Ni3Ga2Sb2 (C2/m), +3% uniaxial strain along [100]
functional: PBE
atomic volume: 17.5 Å^3/atom

SrAlS2F (P4/mmm)
functional: LDA
atomic volume: 17.2 Å^3/atom

CaCdS2O8 (Amm2)
functional: PBEsol
atomic volume: 12.4 Å^3/atom

ZnHgSeTe (R3m), -4.5% biaxial strain in the (10-10) plane
functional: PBE
atomic volume: 29.0 Å^3/atom

WPtS4 (P-6m2), +1% biaxial strain in the (0001) plane
functional: PBE+D3(BJ)
atomic volume: 18.3 Å^3/atom

ZrSn3Se8 (P-3m1), +1.5% uniaxial strain along [1-100]
functional: PBE+D3(BJ)
atomic volume: 25.3 Å^3/atom

TaNb3N4 (R-3m)
functional: MACE-MPA-0 (machine-learned potential)
atomic volume: 11.0 Å^3/atom

IrPd3Si4 (Pm), at 8 GPa
functional: PET-OMat-S (machine-learned potential)
atomic volume: 14.3 Å^3/atom

InGaNAs (R3m)
functional: PBEsol
atomic volume: 18.8 Å^3/atom

NaCuHg (P-6m2)
functional: PBE
atomic volume: 21.6 Å^3/atom

Cu2GaAlSe4 (I-4)
functional: PBEsol
atomic volume: 21.4 Å^3/atom

NbMo2 (P-3m1), +3.6% biaxial strain in the (0001) plane
functional: r2SCAN
atomic volume: 16.9 Å^3/atom

Ir2FeSn (Fm-3m)
functional: PBEsol
atomic volume: 15.0 Å^3/atom

Cd3MgSe4 (Cmmm)
functional: PBEsol
atomic volume: 21.9 Å^3/atom

AlB3N3P (Imm2), at 6 GPa
functional: GFN1-xTB (tight binding)
atomic volume: 10.0 Å^3/atom

RbKS3 (Cmc2_1)
functional: LDA
atomic volume: 25.6 Å^3/atom

Sn7Ge3Si2 (P3m1)
functional: GFN1-xTB (tight binding)
atomic volume: 29.1 Å^3/atom

strontium zirconate (P4mm), at 6 GPa
functional: rigid-ion Morse (force field)
remark: doubtful
atomic volume: 14.0 Å^3/atom
experiment: SrZrO3 (Pnma) at ambient pressure: volume = 13.79 Å³/atom (diffraction)

InBBi2 (R3m)
functional: PBE
atomic volume: 28.3 Å^3/atom

Na2Mn2Ge2O7 (P-31m)
functional: PBE+U
atomic volume: 12.9 Å^3/atom

FeCo (Pm-3m)
functional: r2SCAN
atomic volume: 11.4 Å^3/atom
experiment: volume = 11.66 Å³/atom (diffraction)

NaLiMg2F6 (Amm2)
functional: LDA
atomic volume: 10.0 Å^3/atom

BaSnO2 (P4mm), -2.25% biaxial strain in the (001) plane
functional: r2SCAN
atomic volume: 18.8 Å^3/atom

Cd5S4Se (R3m)
functional: PBE
atomic volume: 26.8 Å^3/atom

GeHf2O6 (C2)
functional: SevenNet-l3i5 (machine-learned potential)
atomic volume: 20.9 Å^3/atom

cubic aluminum antimonide, -2.4% uniaxial strain along [110]
functional: PBE+D3(BJ)
atomic volume: 28.8 Å^3/atom
experiment: unstrained AlSb (F-43m): volume = 28.86 Å³/atom (diffraction)

La3AlC (Pm-3m), +3% biaxial strain in the (001) plane
functional: PET-MAD-S 1.6 (machine-learned potential)
atomic volume: 29.0 Å^3/atom

FeNiSbCl (P3m1)
functional: PBEsol
atomic volume: 16.7 Å^3/atom

Zr3NbTi4Si8 (Pmm2)
functional: PBE
atomic volume: 16.1 Å^3/atom

Ba2BiNbO6 (P4/mmm), at 16 GPa
functional: PW91
atomic volume: 14.7 Å^3/atom

InScN2 (P3m1)
functional: PBE
atomic volume: 15.5 Å^3/atom

P2Se3 (P21/c), +2.4% uniaxial strain along [100]
functional: PBE+D3(BJ)
atomic volume: 24.8 Å^3/atom